Calculated properties

Ru3Rh (space group Pm-3m), (110) biaxial strain, ε = +3% / DFT-PBEsol / cell volume per atom 14.0 Å^3/atom
Pb2ZrTiO6 (space group Imm2) / LAK / cell volume per atom 13.9 Å^3/atom
TaReS2Se2 (space group P3m1) / PBE+D3(BJ) / cell volume per atom 18.9 Å^3/atom
M'-LuTaO4 (space group P2/c), +2% uniaxial strain along [010] / DFT-PBEsol / cell volume per atom 11.9 Å^3/atom [observed: unstrained LuTaO4 (P2/c): volume 11.92 Å³/atom (diffraction)]